Simulation summary

| Formula | Symmetry | Method | Mean atomic volume [Å3/atom] | experiment |
|---|---|---|---|---|
| BGa2N2P | Imm2, #44 | SevenNet-0 (machine-learned potential) | 11.8 | - |
| AlRh4 | I4/m, #87 | PBEsol | 13.5 | - |
| Al2InSb3 | Cmc21 | PBEsol0 | 30.2 | - |
| Cd3Hg6Se4Te8Zn3 | C2, #5 | PET-MAD-S 1.6 (machine-learned potential) | 31.4 | - |
| C2KNa | Pnma, #62 | PET-OMAD-S (machine-learned potential) | 18.9 | - |
| cubic perovskite strontium metasilicate | - | r2SCAN | 9.8 | SrSiO3 (C2/c): volume = 14.92 Å³/atom (293 K, diffraction) |
| AsHfSbZr | P-3m1, #164 | PET-MAD-S 1.6 (machine-learned potential) | 22.0 | - |
| Fe4Mn2Ni | Imm2, #44 | r2SCAN | 12.5 | - |